| crystal | symmetry | case | functional | calculated smallest valence-to-conduction band gap at the same k-point [eV] | experimental value |
|---|---|---|---|---|---|
| BaPbSn2O6 | Amm2, #38 | +0.8% equibiaxial strain in (001) | HSE06@PBE | 2.775 | - |
| Al2GaN3 | P3m1, #156 | - | HSEsol | 4.400 | Al2GaN3 (alloy, P63mc): band gap = 4.87 eV (film, optical transmittance and reflectance) |
| ordered Cd1.5Mg0.5SnO4 | Pm, #6 | +2% equibiaxial strain in (100) | PBEsol | 0.860 | - |
| Rb2GeS3 | C2/m | +1% biaxial strain in the (100) plane | PBE0@PBE | 4.112 | - |